First-principles data

Zr9Re4Ni in No. 194 by PBE -> magnetic moment per atom 0.0 Bohr magnetons per atom
TlReS4 in No. 141 by PBE -> V/N 32 Å³/atom
Li2TaVO6 in No. 83 by MS2 -> enthalpy of formation -2.5 eV/atom
matlockite-type SrFCl in No. 129 by r2SCAN+D3(BJ) -> V/N 19 Å³/atom; vs observed: volume = 19.74 Å³/atom (diffraction)